DFT results

Calculations on MgGaAlSi10O24 (P1) with PBEsol yield a ρ of 1.70 g/cm³ and a formation energy with respect to competing phases of 73 meV atom⁻¹. With HSE06, we obtain for Sn(SO4)2 (P21/c) a computed band gap of 4.40 eV. With derived from HSE06, and from the study of self-trapping (r2SCAN, with the carrier's self-interaction removed), with any spin-orbit correction, we obtain for Ba8Ti4O15(O2) (P1) a computed bandgap with any SOC correction, minus the depth of the hole polaron level of 3.30 eV. With r2SCAN, we obtain for CsIr2O4 (P21/m) (remark: the magnetic order is undecided) a magnetization M of 0.00 μ_B/atom. Calculations on Zn2Sn2SbP3 (C2) with r2SCAN+rVV10 yield a shear elastic modulus of 38 GPa and an elastic modulus (E) of 97 GPa. Calculations on HgSn10As30 (R-3m) with r2SCAN+rVV10 yield an atomic volume of 24.7 Å³/atom. With r2SCAN, we obtain for MgMn6Si6 (P6/mmm) a largest atom-resolved magnetic moment of 2.26 μB, a μ_0M_s of 0.00 T, a spin polarization ratio at the Fermi energy (absolute value) of 0.00 % and a magnetic energy difference ΔE = E_other − EFM (lowest-energy other order) of -9 meV per magnetic atom. With r2SCAN+rVV10, we obtain for ZnPo (F-43m) an atomic volume of 31.1 Å³/atom. Measurements on it find a volume of 31.39 Å³/atom (diffraction).